Computed values

Compound	Symmetry	Method	Theoretical electronic band gap [eV]	experiment
delafossite CuInO2	R-3m	HSE06	1.7	-
Rb2ZrAs2	I-42d, #122	HSE06	1.6	-
AgSnSeI	P3m1, #156	HSE06	1.5	-
Ga6Ge2SiS3	I-42d, #122	evGW0	1.9	-
MoRe2B	Cmcm, #63	r2SCAN	0.0	-
Cs3SbO4	I-43m, #217	HSE06	4.6	-
TaBr2F	C2/m, #12	rev-vdW-DF2	0.0	-
CsNbWO6	Cc, #9	DD-r2SCANH with spin-orbit coupling	5.1	CsNbWO6 (alloy, Fd-3m): band gap = 3.5 eV (diffuse reflectance)
KLaZr2O6	Cm	r2SCAN	4.3	-
LiAu2I3	Fmmm, #69	HSE06	2.2	-
Na4Al3Si3O12Cl	P63, #173	HSE06	6.2	-
Ag4PbSI4	P3m1, #156	r2SCAN	1.5	-